Calculated properties

B3LYP run on ZnO in F-43m finished: computed energy gap = 2.68 eV [expt.: band gap 3.27 eV (zinc blende)]
HSE06@PBE run on orthorhombic ordered Sn0.5Ge0.5O2 in Pmn21, (001) plane strained biaxially by -2.4%, remaining dimensions unchanged finished: computed energy gap = 3.02 eV
GW (G0W0@PBE) run on diamond (C) finished: computed energy gap = 5.55 eV [expt.: band gap 5.4 eV (diamond, 298 K)]
HSE06@PBE run on rhombohedral AgLiTa2O6 in R3, lattice fixed to that of NaLiTa2O6 finished: computed energy gap = 4.26 eV
GW (G0W0@PBE) run on zinc-blende CdTe in F-43m finished: computed energy gap = 1.45 eV [expt.: band gap 1.5 eV (sphalerite, at Γ)]
DFT-HSE06 run on h-BN in P63/mmc finished: computed energy gap = 4.78 eV [expt.: band gap 6.08 eV (hexagonal layered, two-photon excitation spectroscopy)]
PBE+D3(BJ) run on hexagonal ordered GaTe0.5Se0.5 in P63mc, -1.5% biaxial strain parallel to (0001) finished: computed energy gap = 0.50 eV [expt.: GaTe0.5Se0.5 (alloy, monoclinic, C2/m): band gap 1.8 eV (nanostructure, photoluminescence)]
DFT-PBE run on Au2Si in Fd-3m finished: computed energy gap = 0.00 eV